Computed values

| compound | symmetry | system | theory | total magnetic moment per atom [μ_B/atom] | experimental value |
|---|---|---|---|---|---|
| cesium hexafluoroosmate(V) | R-3m | -0.5% uniaxial deformation along [1-100] | rVV10 | 0.38 | - |
| SmCoGe | P4/nmm | - | HSE06 | 2.12 | - |
| chromium diboride | Cmmm | parallel spins | PBEsol+SOC | 0.25 | - |
| FeNi2B | Pnma | +1.5% equibiaxial strain in (001), other strain components zero | r2SCAN | 0.80 | - |
| ErAgTe2 | P-421m | under 2 GPa pressure | mBEEF | 0.74 | - |
| Co2Pd2Cu3 | Imm2 | +1% uniaxial strain along [100] | HSEsol | 0.71 | - |
| CaNiO2 | P4/mmm | under 4 GPa pressure | r2SCAN | 0.11 | - |
| Fe3Sn | P63/mmc | -0.5% uniaxial deformation along [1-100] | r2SCAN | 1.89 | unstrained Fe3Sn (P63/mmc): saturation moment per atom = 1.7 μB (single crystal, 2 K, SQUID magnetometry) |
| Ag2CoSnS4 | I-4 | +1% biaxial strain parallel to (001) | r2SCAN | 0.00 | - |
| CoNi2Ge | P4/mmm | in the CoNi2Sn lattice | PBEsol | 0.29 | - |
| MgCoC4N4Se4 | I-4 | - | r2SCAN | 0.21 | - |
| MnIrP | P-62m | - | HSE12s | 1.49 | - |
| Ti3Ru | Fm-3m | at 10 GPa | vdW-DF-cx | 0.00 | - |
| Na2CuBr4 | Cmmm | - | HSE06 | 0.14 | - |
| Ba2UCuO6 | I4/m | - | Hartree-Fock | 0.10 | - |
| CuRhF6 | P-31c | - | HSE06 | 0.25 | - |